{"formula": "Xe", "sg": "Im-3m, No. 229", "case": "at 1 GPa", "lab value": "Xe (Fm-3m) at ambient pressure: optical gap = 8.37 eV (n=1 exciton in vacuum-ultraviolet absorption)", "xc": "HSE06+D3", "calculated smallest valence-to-conduction band gap at the same k-point [eV]": 7.437, "median ħω of optical transitions [eV]": 11.26}
{"formula": "NiAs-type BaO", "sg": "P6_3/mmc, No. 194", "lab value": "BaO (NaCl type, Fm-3m): smallest direct gap = 3.98 eV (single crystal, 2 K, direct gap at X point)", "xc": "AM05", "calculated smallest valence-to-conduction band gap at the same k-point [eV]": 2.445}
{"formula": "ZrSe2", "sg": "R-3m, No. 166", "lab value": "ZrSe2 (P-3m1): smallest direct gap = 1.61 eV", "xc": "HSEsol", "calculated smallest valence-to-conduction band gap at the same k-point [eV]": 1.782}
{"formula": "GaSCl", "sg": "Amm2, No. 38", "case": "+0.75% biaxial strain in the (001) plane", "xc": "HSE12", "calculated smallest valence-to-conduction band gap at the same k-point [eV]": 4.656}
{"formula": "Cd4Te3S", "sg": "Amm2, No. 38", "xc": "HSE06", "calculated smallest valence-to-conduction band gap at the same k-point [eV]": 1.256}
{"formula": "C6H6Se4", "sg": "P2_1, No. 4", "case": "at 1.5 GPa", "xc": "MS0", "calculated smallest valence-to-conduction band gap at the same k-point [eV]": 1.129}
{"formula": "C3H9Br2IS", "sg": "C2/c, No. 15", "case": "at 4 GPa", "xc": "HSE06", "calculated smallest valence-to-conduction band gap at the same k-point [eV]": 3.396}
{"formula": "CsRbAgAs", "sg": "P2_1/m, No. 11", "case": "on the lattice of CsRbAgSb", "xc": "PBEsol", "calculated smallest valence-to-conduction band gap at the same k-point [eV]": 0.709}
{"formula": "Ga2Al4N3P3", "sg": "Cm", "xc": "HSE06", "calculated smallest valence-to-conduction band gap at the same k-point [eV]": 1.248}
{"formula": "In2Ge2O7", "sg": "Fd-3m", "case": "-0.75% biaxial strain in the (111) plane", "lab value": "unstrained In2Ge2O7 (C2/m): band gap = 4.43 eV", "xc": "PBE0", "calculated smallest valence-to-conduction band gap at the same k-point [eV]": 3.969}
{"formula": "cubic BaTiO3", "case": "+4.5% shear strain between [001] and [110]", "lab value": "unstrained BaTiO3 (Pm-3m): band gap = 3.41 eV (thermal gap from high-temperature equilibrium conductivity (above 600 C), conductivity minimum vs PO2)", "xc": "GW (G0W0@PBE)", "calculated smallest valence-to-conduction band gap at the same k-point [eV]": 2.924}
{"formula": "AuAlS2", "sg": "P4_2/m, No. 84", "xc": "mBJ", "calculated smallest valence-to-conduction band gap at the same k-point [eV]": 4.332}
{"formula": "BS", "sg": "Fmm2, No. 42", "xc": "HSE06", "calculated smallest valence-to-conduction band gap at the same k-point [eV]": 4.205, "median ħω of optical transitions [eV]": 8.254}
{"formula": "CsRbBr2Cl4", "sg": "R-3m, No. 166", "xc": "DD-r2SCANH", "calculated smallest valence-to-conduction band gap at the same k-point [eV]": 5.404}
{"formula": "C4H5Cl3O3", "sg": "P-1, No. 2", "case": "at 6 GPa", "xc": "rVV10", "calculated smallest valence-to-conduction band gap at the same k-point [eV]": 4.146}
{"formula": "SnSi4O9", "sg": "C2, No. 5", "case": "at 6 GPa", "xc": "r2SCAN+rVV10", "calculated smallest valence-to-conduction band gap at the same k-point [eV]": 3.595}
{"formula": "CuBr3", "sg": "R-3m, No. 166", "xc": "B3LYP", "calculated smallest valence-to-conduction band gap at the same k-point [eV]": 0.784}
{"formula": "Pb2SiO4", "sg": "Pnma, No. 62", "xc": "r2SCAN", "calculated smallest valence-to-conduction band gap at the same k-point [eV]": 3.739}
{"formula": "Pb4GaTaO8", "sg": "Cmmm, No. 65", "case": "at 4 GPa", "xc": "OFR2", "calculated smallest valence-to-conduction band gap at the same k-point [eV]": 1.796}
{"formula": "CdBH5", "sg": "C2/c", "xc": "WC", "calculated smallest valence-to-conduction band gap at the same k-point [eV]": 2.277}
{"formula": "orthorhombic Bi2Se3", "sg": "Pnma, No. 62", "case": "-1.5% biaxial strain in the (001) plane", "lab value": "unstrained Bi2Se3 (tetradymite, R-3m): band gap = 0.27 eV (298 K)", "xc": "GW (G0W0@r2SCAN)", "calculated smallest valence-to-conduction band gap at the same k-point [eV]": 1.512}
{"formula": "BaCdSn2O6", "sg": "R32, No. 155", "xc": "LC-ωPBE", "calculated smallest valence-to-conduction band gap at the same k-point [eV]": 7.987}
{"formula": "NaAl2S3I", "sg": "Cm, No. 8", "case": "on the lattice of AgAl2S3I", "xc": "r2SCAN", "calculated smallest valence-to-conduction band gap at the same k-point [eV]": 2.779}
{"formula": "BSiAsN4", "sg": "R3", "xc": "N12", "calculated smallest valence-to-conduction band gap at the same k-point [eV]": 4.301}
{"formula": "Ge6SnSi3C6", "sg": "Pm, No. 6", "case": "-1% biaxial strain in the (001) plane", "xc": "PBEsol", "calculated smallest valence-to-conduction band gap at the same k-point [eV]": 0.307}
{"formula": "CS2", "sg": "P4_2/mnm, No. 136", "xc": "rev-vdW-DF2", "calculated smallest valence-to-conduction band gap at the same k-point [eV]": 2.810}
{"formula": "C2N4O4Se3", "sg": "C2/c, No. 15", "xc": "r2SCAN+D3(BJ)", "calculated smallest valence-to-conduction band gap at the same k-point [eV]": 1.319}
{"formula": "MgZrN2", "sg": "I41/amd", "xc": "HSEsol", "calculated smallest valence-to-conduction band gap at the same k-point [eV]": 1.501}
{"formula": "RbCdCl2Br", "sg": "P4/mmm, No. 123", "case": "+2% uniaxial strain along [001], other dimensions held", "xc": "HSE06", "calculated smallest valence-to-conduction band gap at the same k-point [eV]": 3.149, "direction-averaged hole mass mh (harmonic mean) [m0]": 0.583, "strain energy per atom [meV per atom]": 1.582, "σ_uniaxial (tensile > 0) [GPa]": 0.933}
{"formula": "C14H14Cl2N2O4Pt", "sg": "C2/c, No. 15", "case": "at 4.5 GPa", "xc": "rVV10", "calculated smallest valence-to-conduction band gap at the same k-point [eV]": 2.056}
{"formula": "CaSn2Te3", "sg": "P-3m1", "xc": "HSE06", "calculated smallest valence-to-conduction band gap at the same k-point [eV]": 0.951, "direction-averaged hole mass mh (harmonic mean) [m0]": 0.147}
{"formula": "Li2Ba2BiSb", "sg": "Imma, No. 74", "case": "+1% biaxial strain in the (001) plane", "xc": "PBEsol", "calculated smallest valence-to-conduction band gap at the same k-point [eV]": 0.191}